Simulation summary

Calculations on SiGe (P3m1) (+1.6% biaxial strain in the (0001) plane) with PBEsol0 yield a calculated energy gap of 1.42 eV. Experiment gives Si0.5Ge0.5 (alloy, amorphous) an optical gap of 1.45 eV (film, hydrogenated a-Si,Ge:H, about 50 at.% Ge, glow discharge, Tauc plot).
Calculations on 1T-TaSe2 (P-3m1) (-2% biaxial strain in the (0001) plane) with r2SCAN+rVV10 yield a calculated energy gap of 0.00 eV. Experiment gives unstrained TaSe2 (2H, P63/mmc) a band gap of 0 eV (a metal, no gap).
Calculations on lead indium niobate (P4/mmm) with HSE06@PBE yield a calculated energy gap of 2.92 eV.
With PBE0, we obtain for magnesium fluoride (Imma) (relaxed from C2/m) a calculated energy gap of 9.27 eV. In the lab, MgF2 (P42/mnm) shows a band gap of 12.4 eV (reflectance).